Calculated properties

compound & space group & system & theory & remark & calculated minimum direct band gap [eV] & lab value \\
\hline
monoclinic AlAgSeTe & Cc & - & GGA-PBE & - & 1.009 & - \\
orthorhombic ZnHgCdTe$_3$(1 0 0) surface & Imm2 & film thickness 4.5 Å & DFT-LDA & - & 1.768 & - \\
orthorhombic Zn$_2$BeS$_2$Te(0 1 0) surface & Imm2 & film thickness 3.9 Å & HSE06@PBE & - & 2.782 & - \\
rhombohedral BiSbSTe$_2$ & R3m & isolated sheet, 1-layer-thick film & PBE+D3(BJ) & - & 1.230 & - \\
monoclinic Ge$_2$SiP$_3$ & Cm & - & HSE06@PBE & - & 0.847 & - \\
wurtzite aluminum phosphide(11-20) surface & P6$_3$mc & film thickness 3.9 Å & PBE0@PBE & - & 3.911 & bulk AlP (cubic, F-43m): smallest direct gap = 3.6 eV (4.2 K, at Γ point) \\
orthorhombic zinc metatitanate (ZnTiO$_3$) & Pna2$_1$ & (0 1 0) surface plane, film thickness 5.1 Å & PBE+U & - & 3.214 & bulk ZnTiO3 (R-3): band gap = 3.06 eV \\
rhombohedral YKS$_2$(11-20) surface & R-3m & film thickness 6.1 Å & SCAN & - & 2.186 & - \\
SnF2 & P41212 & (001) surface, 10.7 Å film & GGA-PBE & - & 3.307 & - \\
SnO2 & P3221 & (0001) surface, 10.6 Å film & r²SCAN+rVV10 & - & 2.126 & bulk SnO2 (rutile, P42/mnm): band gap = 3.7 eV \\
tetragonal AgSrSeF(1 0 0) surface & P4/nmm & film thickness 6.3 Å & HSE06@PBE & - & 1.435 & - \\
beta-gallium selenide & - & isolated sheet, number of layers: 3 & PBEsol+D3 & - & 1.312 & bulk GaSe (P63/mmc): smallest direct gap = 1.97 eV (powder, diffuse reflectance) \\
rhombohedral bismuth(III) sulfide (Bi$_2$S$_3$) & R-3m & isolated sheet, number of layers: 3 & rev-vdW-DF2 & - & 0.646 & Bi2S3 (Pnma): smallest direct gap = 1.7 eV (electrodeposited film) \\
trigonal yttrium scandate (YScO$_3$) & P3m1 & - & HSEsol & - & 5.552 & - \\
monoclinic ZnBeSTe(0 1 0) surface & Cm & film thickness 5.8 Å & HSE06@PBE & - & 2.645 & - \\
orthorhombic TaLaN$_2$O & Fmmm & - & PBE0@PBE & - & 2.492 & TaLaN2O (alloy, Imma): band gap = 2.0 eV (optical measurement) \\
beta-germanium nitride(0001) surface & - & film thickness 7.8 Å & rev-vdW-DF2 & - & 0.625 & - \\
zinc-blende mercury selenide(1 1 0) surface & - & film thickness 8.7 Å & DFT-LDA & - & 0.541 & bulk HgSe (F-43m): band gap = 0.0 eV (zero-gap material) \\
In2Si2O7 & C2/m & (110) surface, 15.6 Å film & HSE06@PBE & - & 4.391 & - \\
SnGe2 & C2/m & (001) surface, 10.8 Å film, hydrogen-capped & GGA-PBEsol & - & 0.505 & - \\
InTeI & P21/c & - & HSE06@PBE & - & 1.812 & - \\
rhombohedral Ga$_5$PAs$_4$(11-20) surface & R3m & film thickness 7.9 Å & DFT-LDA & - & 1.334 & GaP0.2As0.8 (alloy, F-43m): band gap = 1.67 eV (polycrystal, 1e+17 carriers per cm³, 300 K, direct, electroreflectance) \\
monoclinic MgCaO$_4$(0 0 1) surface & P2$_1$/c & film thickness 7.7 Å & HSE06@PBE & - & 4.997 & - \\
alpha-sodium metavanadate(0 0 1) surface & - & film thickness 8.4 Å & DFT-LDA & - & 2.846 & bulk NaVO3 (C2/c): band gap = 3.1 eV (powder, 295 K, diffuse reflectance) \\
rhombohedral PdPtK$_4$(11-20) surface & R-3m & film thickness 5.4 Å & GGA-PBEsol & - & 1.081 & - \\
monoclinic SnGeS$_2$Se$_2$ & Pm & isolated sheet, number of layers: 3 & PBE+D3(BJ) & doubtful: the gap is so narrow that the bands may be crossed or inverted & 0.194 & - \\
tetragonal Al$_4$GaP$_5$(1 0 0) surface & I-4 & film thickness 8.7 Å & HSE06@PBE & - & 1.633 & - \\
trigonal In$_2$SeS & P3m1 & - & WC & - & 0.376 & - \\
rutile hafnia(1 0 0) surface & - & film thickness 9.6 Å & HSE06@PBE & - & 6.174 & bulk HfO2 (monoclinic, P21/c): smallest direct gap = 5.61 eV (powder, 300 K, diffuse reflectance) \\
As2Se3 & P21/c & sheet, 1 layer & HSE06 hybrid DFT & - & 2.470 & bulk As2Se3 (phase not stated): smallest direct gap = 2.2 eV (single crystal, optical absorption and photoconduction) \\
SrCaH4 & - & (010) film, about 14 Å thick (on the ordered crystal's own axes), with Br for the outermost H & GGA-PBE & - & 3.358 & - \\
RbBr & - & (001) film, about 10 Å thick, with K for the outermost Rb & rSCAN & - & 4.929 & - \\